According to r²SCAN, the (21-31) Ti₇Ni₃ surface [P6₃mc] (no spin) has a surface energy γ of 2.09 J/m². According to r²SCAN, Cu₂CdSiSeS₃ [Cm] has a theoretical density of 4.63 g/cm3, a signed distance to the hull of all other phases (positive above) of 14 meV atom⁻¹ and a cohesion energy of 3.71 eV per atom. At the r²SCAN level, CaAgF₅ [P-1] (remark: the magnetic order is undecided) shows a maximum on-site magnetic moment of 0.98 μ_B and a volume magnetization μ0M of 0.11 T. According to r²SCAN, Au2RuSn [P4/mmm] has a net spin moment of 0.00 μB per atom. At the r²SCAN level, CeFeCo [Imma] shows a heat of formation of -0.02 eV per atom. At the r²SCAN level, Ruddlesden-Popper Ba₃Zr₂S₇ [I4/mmm] shows a net spin moment of 0.00 μB per atom. At the r2SCAN+U level, orthoferrite YFeO₃ shows a volume of 11.3 Å^3/atom. Experimentally, it has a volume of 11.19 Å³/atom (diffraction). According to HSE, Zn₄BeS₅ [I-4m2] has a calculated lowest direct bandgap of 3.76 eV. According to HSE, Li₂MnSiS₄ [I-4] has a maximum on-site magnetic moment of 4.32 μ_B, a volume magnetization μ0M of 0.00 T and an E(lowest non-FM order) − E(FM) of -3 meV per magnetic atom. According to r2SCAN+U, CrNb₃O₆ [P1] (remark: the magnetic order is undecided) has a net spin moment of 0.00 μB per atom. According to r²SCAN, the (101) Hf₃Zr₂Ni₂ surface [C2/m] (no spin) has a surface energy γ of 1.94 J/m². At the r2SCAN+rVV10 level, rock-salt SrSe [Fm-3m] shows a shallow-donor binding energy in the hydrogenic effective-mass approximation of 76.8 meV, an effective donor Bohr radius aD of 9.4 angstrom and a static permittivity εs in the screened Coulomb potential of a point charge of 10.2. At the LAK level, Sr₂CaP₂ [Cmc2₁] shows a net spin moment of 0.00 μB per atom. According to r²SCAN, TiSn₂O₆ [P4₂/mnm] has a theoretical density of 6.10 g/cm3, a signed distance to the hull of all other phases (positive above) of 33 meV atom⁻¹ and a cohesion energy of 5.46 eV per atom. According to r2SCAN+rVV10, the (0001) Pt₂Te₃ surface [R-3m] has a work function Φ of 4.67 eV. According to r²SCAN, V₅Cr [P-3m1] has a net spin moment of 0.10 μB per atom.